First-principles data

When TiMo2NiSi4 in Pm (-2% strain applied along the [100] axis) is calculated with DFT-PBE, the density of states N(E) averaged over approximately EF ± 0.2 eV is 0.488 states/eV per atom, the total energy per atom referenced to zero strain is 4.463 meV atom⁻¹ and the uniaxial tensile stress (negative in compression) is -4.853 GPa.
We ran DFT-PBEsol on Sr6GaN5 in P63/mcm (+1% biaxial strain in the (0001) plane) and found that its volume is 20.8 A^3/atom. Experiment gives unstrained Sr6GaN5 (P63/mcm) a volume of 20.85 Å³/atom (173 K, diffraction).
We ran DFT (LDA) on PtNi3 in Pmmm and found that its E_form is -0.02 eV/atom.
When GaB5N3P3 in Amm2 is calculated with PBE+D3(BJ), the a-axis lattice constant is 6.700 Å, the cell parameter along the b axis is 8.972 Å, the c-axis length is 5.192 Å, the volumetric mass density is 2.753 g cm⁻³, the average nearest-neighbor distance ⟨dNN⟩ is 1.619 Å and the shortest P nearest-neighbour distance is 1.759 Å.
When In4P2AsSb in Pm is calculated with DFT-r2SCAN, the E_form is -0.30 eV/atom.
When CaCu5-type LaCo5 in P6/mmm (biaxially strained by +0.8% in the (11-20) plane) is calculated with DFT-PBEsol, the volume is 13.8 A^3/atom. In the lab, unstrained LaCo5 (P6/mmm) shows a volume of 14.96 Å³/atom (diffraction).
We ran revTPSS on BaPbTi2O6 in Pmm2 and found that its calculated minimum vertical band gap is 2.203 eV.
We ran rSCAN on Ni2AuSn in Fm-3m and found that its E_form is -0.09 eV/atom.
We ran SevenNet-l3i5+D3(BJ) (machine-learned potential) on NaLaTi2O6 in I-42m and found that its lowest zone-centre optic mode frequency (negative when imaginary) is -75.54 cm^-1.
When Mg3Zn2CdS3Se3 in P31m is calculated with HSE06@PBE, the calculated bandgap energy is 2.76 eV.
When Sn2GeSi5 in Cmm2 is calculated with LAK, the volume is 24.5 A^3/atom.
When Hf2TiN2O in I4/mmm (at a pressure of 12 GPa) is calculated with DFT-PBEsol, the ΔV/V is -3.907 %.
We ran PET-MAD-S 1.6 (machine-learned potential) on TiNb3Al2C2 in P3m1 (biaxially strained by +1.2% in the (0001) plane) and found that its volume is 14.5 A^3/atom.
We ran DFT-PBE on Si2GeSn in P3m1 (at a pressure of 4 GPa) and found that its ΔV/V is -5.551 %.
When K2TiO3 in Immm is calculated with MACE-MPA-0 (machine-learned potential) (remark: without LO-TO splitting), the highest optical phonon frequency at Γ is 576 cm^-1.
When a sheet of ZrWS2Se2 is calculated with DFT-PBEsol, the E_vac − EF is 5.14 eV.
When tetragonal NbRu is calculated with revPBE, the volume is 16.2 A^3/atom. Experimentally, it has a volume of 15.21 Å³/atom (diffraction).
We ran DFT-r2SCAN on AgCu3Ni2Sn2 in Amm2 (biaxially strained by +1.5% in the (010) plane) and found that its density of states N(E) averaged over approximately EF ± 0.2 eV is 0.438 states/eV per atom.
We ran PBE0@PBE on c-BN (at a pressure of 3 GPa) and found that its calculated bandgap energy is 6.50 eV. In the lab, BN (cubic, F-43m) at ambient pressure shows a band gap of 6.4 eV.
We ran SevenNet-l3i5 (machine-learned potential) on Rb2PbCdCl6 in P4/mmm and found that its lowest zone-centre optic mode frequency (negative when imaginary) is -27.62 cm^-1.
When a 2D form of TaS2 (under an in-plane biaxial strain of -1%) is calculated with DFT-PBE (remark: without LO-TO splitting), the highest optical phonon frequency at Γ is 388 cm^-1.
When hexagonal diamond Si in P63/mmc (+3.6% biaxial strain in the (0001) plane, other dimensions held) is calculated with DFT-r2SCAN, the calculated minimum vertical band gap is 0.782 eV. Experiment gives unstrained Si (Fd-3m) a smallest direct gap of 3.5 eV (single crystal, approximate).
We ran revPBE on Fe2CoNi in Fm-3m (at a pressure of 3 GPa) and found that its density of states N(E) averaged over approximately EF ± 0.2 eV is 1.436 states/eV per atom, its average Fermi velocity is 2.045 10⁵ m/s, its spin polarization near EF is -80.32 % and its max. atomic spin moment ms is 2.740 Bohr magnetons.
We ran DFT-HSE06 on Ti3AlN in Pm-3m and found that its calculated bandgap energy is 0.00 eV.
When InZnSiN3 in Cc is calculated with DFT-r2SCAN, the orientationally averaged effective hole mass (harmonic average) is 0.812 mₑ.
We ran DFT-PBE on PbTi2SnO6 in P4/mmm (at a pressure of 1.5 GPa) and found that its orientationally averaged effective hole mass (harmonic average) is 0.412 mₑ.
When InGaAl6N8 in Pm (-1.2% strain applied along the [010] axis) is calculated with PET-MAD-S 1.6 (machine-learned potential), the volume is 11.1 A^3/atom.
When FePtNi6 in P4/mmm (+3% strain applied along the [100] axis) is calculated with DFT-PBE, the density of states N(E) averaged over approximately EF ± 0.2 eV is 1.225 states/eV per atom, the spin polarization near EF is -62.73 % and the max. atomic spin moment ms is 2.828 Bohr magnetons.
We ran PBE0 on CdHgSe2 in P-4m2 and found that its calculated bandgap energy is 1.20 eV.
When Ag in Im-3m is calculated with DFT-PBEsol, the average Fermi velocity is 13.74 10⁵ m/s, the elastic stiffness constant C11 is 108.0 GPa, the elastic stiffness constant C12 is 118.9 GPa and the elastic stiffness constant C44 is 67.58 GPa.
When PtCoNiPdSi8 in R3m is calculated with PET-OMat-S (machine-learned potential), the E_form is -0.35 eV/atom.
When Sn4Ge3Si5 in Cm is calculated with AM05, the density of states N(E) averaged over approximately EF ± 0.4 eV is 0.063 states/eV per atom.